With HSE06@PBE, we obtain for a sheet of alpha-stannous selenide (layer number N = 1) an electron affinity of 3.22 eV. Measurements on SnSe (orthorhombic (GeS-type, Pnma)) find an electron affinity of 4.03 eV ((100) face, photoemission plus optical absorption).

Calculations on a neutral silicon vacancy (V_Si) (site 1 of 2) in ordered Ge0.25Si0.75O2 [Cmmm, #65] (24-atom supercell, elemental reference states) with SevenNet-l3i5 (machine-learned potential) yield a formation energy of 14.35 eV.

With AM05, we obtain for gold substituting for lithium (Au_Li) in LiPd2Sn [Fm-3m, #225] (on 1 of 8 sublattice sites) a density of states within about 0.4 eV of the Fermi level of 0.416 states/eV per atom.

Calculations on the (110) surface of NiCuAl2 [P4/mmm] (8.2 Å film) with DFT-PBEsol yield a mean distance to the nearest neighbour of 2.463 Å, a distance between the film's outermost nuclei of 6.312 Å and a shortest distance between two atoms of 2.384 Å.

With MACE-MPA-0 (machine-learned potential), we obtain for phosphorus substituting for carbon (P_C) (site 1 of 2) in HfTa2C3 [C2/m, #12] (on 1 of 15 sublattice sites) a substitution energy of 1.18 eV.

With DFT (LDA), we obtain for the (110) surface of PtNi5 [Pmmm] (8.4 Å film) a work function of 5.46 eV.

With PET-OMat-S (machine-learned potential), we obtain for the (11-20) surface of InGaNSb [P3m1] (7.7 Å film) a surface energy of 0.13 J/m².

With DFT (LDA), we obtain for the (11-20) surface plane of MoRu [P-6m2, #187] (8.2 Å slab) (remark: doubtful: it includes the strain energy of another functional's geometry) a surface energy of 3.10 J/m².

With DFT-PBE, we obtain for the (10-10) surface plane of ordered Sc0.5In0.5N [R-3m, #166] (3.8 Å slab) an ionization energy of 4.38 eV.

Calculations on Ta3SiC4 [P-43m, #215] with MACE-MPA-0 (machine-learned potential) yield a transverse speed of sound in a polycrystal of 2.228 km/s and an elastic Debye temperature of 319.0 K.

Calculations on a sheet of CoI2 [P-3m1] (4 layers) with LDA (VWN) yield a density of states within about 0.2 eV of the Fermi level of 0.894 states/eV per atom, a spin polarisation near the Fermi level of 88.78 % and a largest spin moment on one atom of 0.867 μB.

With DFT-PBEsol, we obtain for the (010) surface plane of orthorhombic tungsten diphosphide (5.6 Å slab) a work function of 5.05 eV.